Formula  Space group  Method  Remark  Calculated band gap [eV]  measured
YPd4Pt  C2/m  DFT (r2SCAN)  -  0.0  -
double perovskite NiSr2TeO6  C2/m  hybrid DFT (HSE06)  -  3.8  band gap = 3.71 eV (powder, 298 K, diffuse reflectance)
Ru2KCs3O8  P-3m1  hybrid DFT (HSE06)  -  2.7  -
Pu4AgO12  C2/m  DFT (r2SCAN)  -  0.0  -
CrBa2Se3  Pnma  r2SCAN+rVV10  -  0.0  -
AlAgCs2As2  Ibam  hybrid DFT (HSE06)  -  1.6  -
Mn4AgLa3O12  P2  hybrid DFT (HSE06)  -  0.0  -
ThK2Cl6  P21/c  hybrid DFT (HSE06)  -  6.6  -
HgK2Rb2P2  R-3m  hybrid DFT (HSE06)  -  1.5  -
TmHo2Cs3Te6  C2/m  hybrid DFT (HSE06)  4f levels left out  1.9  -
RhAg2TlBr6  R-3  r2SCAN+rVV10  -  1.3  -
Zn2SrF6  P-31m  hybrid DFT (HSE06)  -  7.1  -
Zn2Ir3Hf  Cmmm  DFT (r2SCAN)  -  0.0  -
RhMoNb2  P4/mmm  DFT (r2SCAN)  -  0.0  -
Li4SmY3S8  R-3m  DFT (r2SCAN)  4f levels left out  2.3  -
In6AsO12  R-3  hybrid DFT (HSE06)  -  0.5  -
ScNa2RbBr6  R3  hybrid DFT (HSE06)  -  4.8  -
La3BiS2  P-3m1  r2SCAN+rVV10  -  0.0  -
AlCuAc2O6  P4/mmm  DFT (r2SCAN)  -  0.7  -
Pu2O9P2  Cmce  hybrid DFT (HSE06)  -  3.1  -
Pd4ScSb  C2/m  hybrid DFT (HSE06)  -  0.0  -
C15H10KNO5  P21  hybrid DFT (HSE06)  -  2.9  -
Hf4BiSbP2  P-6m2  DFT (r2SCAN)  -  0.0  -
C12H12ClCuN4O4S4  P-1  hybrid DFT (HSE06)  -  3.2  -
NiC8H12S4  P-1  hybrid DFT (HSE06)  -  0.6  -
InBiSr2O6  P21/c  hybrid DFT (HSE06)  -  2.2  -
Cs2Se2O5  Cm  hybrid DFT (HSE06)  -  4.9  -
tetragonal tungsten bronze Ta4TiBa3O15  P4/mbm  DFT (r2SCAN)  -  2.6  -
AgCeNaSe3  P21/m  hybrid DFT (HSE06)  -  1.0  -
RuLa3  Cmcm  DFT (r2SCAN)  -  0.0  -
LiIBr5  P-1  r2SCAN+rVV10  -  1.5  -
MnNa2Te2  Ibam  hybrid DFT (HSE06)  -  2.9  -